Calculated properties

Y2ScAlO6 (P4/mmm, #123) by PBE → volume 11.6 Å³/atom
GdPd3 (Pm-3m), -0.8% biaxial strain in the (110) plane by MACE-MPA-0 (machine-learned potential) → volume 18.0 Å³/atom [experiment: unstrained GdPd3 (Pm-3m): volume 16.98 Å³/atom (diffraction)]
PtAg (Pm-3m, #221) by TPSS → volume 16.2 Å³/atom
PbSrFeBiO6 (F-43m, #216) by PBEsol (remark: not the ground state) → volume 13.4 Å³/atom
Hf3ZrO8 (P-4m2) by LDA → volume 10.6 Å³/atom
Ba2SrTi3O9 (Pmm2, #25) by rigid-ion Morse (force field) (remark: doubtful) → volume 12.6 Å³/atom
Sn3S5Se (P3m1, #156), +2% [11-20] uniaxial strain by PBE+D3 → volume 24.1 Å³/atom
Mg3ZnO4 (Pm-3m, #221), +1.2% [111] uniaxial strain by rigid-ion Morse (force field) → volume 9.5 Å³/atom
FeNi (R-3m, #166) by PBEsol → volume 10.7 Å³/atom [experiment: FeNi (P4/mmm): volume 11.49 Å³/atom (diffraction)]
vacancy-ordered double perovskite rubidium hexabromostannate (Fm-3m, #225) by PET-OMat-S+D3(BJ) (machine-learned potential) → volume 34.1 Å³/atom
TiTaCo6 (P4/mmm, #123) by EAM (force field) → volume 12.5 Å³/atom
BaNi2GePb (I4mm, #107) by PBE → volume 23.0 Å³/atom